1. Ga₂Se₂Te (I4₁md, tetragonal), phosphorus dopant on a selenium site (PSe), 1 of 12 replaced: HSE06 hybrid DFT theoretical widest gap in the density of states around E_F 2.125 eV, theoretical ε(lowest unoccupied) − ε(highest occupied) 0.000 eV
2. Ca2ZnGa6 (C2/m), (110) surface, 10.1 Å film: HSE06 hybrid DFT theoretical band gap 0.00 eV
3. As₅Ga₂In₆P₃ (P1, triclinic), neutral vacant indium site (VIn) (site 5 of 6), supercell size: 32 atoms, reference: pure elements: HSE06 hybrid DFT (remark: doubtful: it includes the strain energy of another functional's geometry) formation energy 4.62 eV
4. AgGaP₂S₆ (C2, monoclinic), nanosheet, 1L: TASK theoretical minimum direct energy gap 2.317 eV
5. Ga₃Mg₄Pt₂(1 0 0) (C2/m, monoclinic), d_slab = 13.6 Å: DFT-LDA work function 2.95 eV
6. stannite-type CZGS, chromium dopant on a copper site (CrCu), 1 of 10 replaced: PET-OMat-S (machine-learned potential) substitution energy 0.79 eV
7. trinickel silicide (P6₃/mmc, hexagonal): PBEsol+DMFT maximum long-time d-shell magnetic moment in the paramagnetic phase 0.068 μB, max. instantaneous d moment 0.996 μB
8. Na2AlScSe4 (P2/m): GGA-PBEsol electron effective mass 0.41 m_0
9. AlCo₂Mn (Fm-3m, cubic): GGA-PBEsol volume 11.1 Å³/atom
10. Cr₂N₂TiW(1 1 0) (P4mm, tetragonal), d_slab = 4.1 Å: HSE12+SOC work function 3.97 eV
11. Ca₂Li₄MgN₆Si₂ (C2/m, monoclinic), indium dopant on a silicon site (InSi), 1 of 4 replaced: GGA-PBEsol substitution energy 6.10 eV
12. Sb2Se2Te (R3m), Au substituting for Sb (next to 6 Se), 1 in 14: OFR2 (remark: doubtful: it includes the strain energy of another functional's geometry) substitution energy 1.23 eV
13. B2 RuTi: DFT-LDA (remark: doubtful: it includes the strain energy of another functional's geometry) heat of formation -0.76 eV atom⁻¹; vs experiment: formation enthalpy -154 kJ/mol (calorimetry)
14. C₆NNb₂Ti₅ (P1, triclinic), neutral nitrogen-on-carbon antisite (NC) (site 4 of 6), cell size N_atoms = 28: r2SCAN meta-GGA average outward displacement of the defect's nearest neighbors 0.012 Å, largest host-atom relaxation distance 0.025 Å
15. As₂RhSc₆ (P-62m, hexagonal): GGA-PBEsol (remark: without LO-TO splitting) top zone-centre optical mode 281 cm^-1
16. Ag₃Cu₃P₂S₈ (P1, triclinic), mercury dopant on a copper site (HgCu) (site 2 of 3), 1 of 6 replaced: GGA-PBEsol substitution energy 1.65 eV